DFT results

DFT-PBEsol predicts that tetragonal ordered MgSe₀.₈Te₀.₂(100) (I4̄m2, No. 119) (4.3 Å thick film) has an E_vac − E_VBM of 5.69 eV.
DFT-PBEsol gives tetragonal Hf₂TaSi₂ (P4/mbm, No. 127) a K_0 of 175 GPa.
DFT-r2SCAN predicts that a Nb_Cd center in cubic CdTe (doped with 12.5% niobium) has a calculated largest energy gap near the Fermi level of 0.499 eV and a calculated HOMO-LUMO energy gap ΔE_HL of 0.000 eV. In the lab, undoped CdTe (F-43m) shows a band gap of 1.51 eV (single crystal, 300 K, optical absorption).
DFT-PBEsol gives monoclinic In₆GaTe₄Se₃ (Cm, No. 8) an a-axis lattice constant of 7.341 Å, a unit-cell edge length b of 4.223 Å and a c-axis lattice parameter of 24.11 Å.